DFT results

ZnFe3O4 (P42/mmc) | r2SCAN+U | atomic volume: 12 Å³ per atom
Hf₂NCl₂ (#164) | r2SCAN+rVV10 | atomic volume: 17 Å³ per atom
Tl₂Ag₂SnTe₄ (#72) | r2SCAN+rVV10 | mass per unit volume: 7.31 g cm⁻³ | energy relative to the most stable decomposition products: 33 meV/atom | cohesive energy of the solid: 2.93 eV atom⁻¹ | electronic DOS g(EF): 0.06 per eV per atom
Cs₂NaVTe₄ (#5) | HSE06 hybrid DFT | calculated energy band gap: 1.5 eV
CuAlS₂ (#156) | HSE06 hybrid DFT | atomic volume: 17 Å³ per atom; vs measured: CuAlS2 (I-42d): volume 18.38 Å³/atom (diffraction)
Ca₂YNbO₆ (#146) | r2SCANh | atomic volume: 14 Å³ per atom
Nb3Mn2FeB3 (Cmcm) | r2SCAN meta-GGA | ΔHf: -0.5 eV atom⁻¹
BaSr₂WO₆ (#146) | r2SCAN meta-GGA | modulus of rigidity: 39.3 GPa | modulus of elasticity: 105 GPa
Bi₂Cu₃Te₃I₃ (#157) | r2SCAN+D4 | atomic volume: 32 Å³ per atom
CrNi4Cu2Sb (I4/mmm) | DFT (PBE) | site magnetic moment (max.): 2.93 μB | magnetization: 0.44 T | absolute spin polarisation at the Fermi level: 16 % | energy of the lowest non-ferromagnetic order relative to the ferromagnetic state: 63 meV per magnetic atom
Y₂Mg₇S₁₀ (#12) | HSE06 hybrid DFT | calculated energy band gap: 3.4 eV
InGaSnCl6 (Pna21) | HSEsol | atomic volume: 34 Å³ per atom